Calculated properties

We ran BLYP on orthorhombic Fe₇C₃ in #62 and found that its volume per atom is 9.5 A^3/atom. Experimentally, it has a volume of 9.31 Å³/atom (diffraction).

When spinel cobalt(II) chromite is calculated with PBE+D3 (remark: D3 may have made this false), the volume per atom is 10.2 A^3/atom. In experiments on it, the volume is 10.34 Å³/atom (diffraction).

When monoclinic Pb₇Bi₄Se₁₃ in #12 is calculated with rev-vdW-DF2, the volume per atom is 29.5 A^3/atom. In the lab, it shows a volume of 28.43 Å³/atom (100 K, diffraction).

When D03 Fe₃Ga is calculated with LAK, the volume per atom is 13.1 A^3/atom. When Fe3Ga (Pm-3m) is measured, the volume is 12.67 Å³/atom (diffraction).

We ran MACE-MPA-0 (a learned potential that was trained on PBE), at its own relaxed structure and not DFT's on c-boron monophosphide and found that its volume per atom is 11.6 A^3/atom. Experiment gives it a volume of 11.68 Å³/atom (diffraction).

When rock-salt SrSe in Fm-3m is calculated with revTPSS, the volume per atom is 30.8 A^3/atom. In experiments on it, the volume is 30.23 Å³/atom (diffraction).

When orthorhombic Cs₂HgSe₂ in #55 is calculated with B3LYP, the volume per atom is 46.1 A^3/atom. In experiments on it, the volume is 39.83 Å³/atom (100 K, diffraction).

When hexagonal Zr₅Sn₃ in #193 is calculated with revPBE, the volume per atom is 23.2 A^3/atom.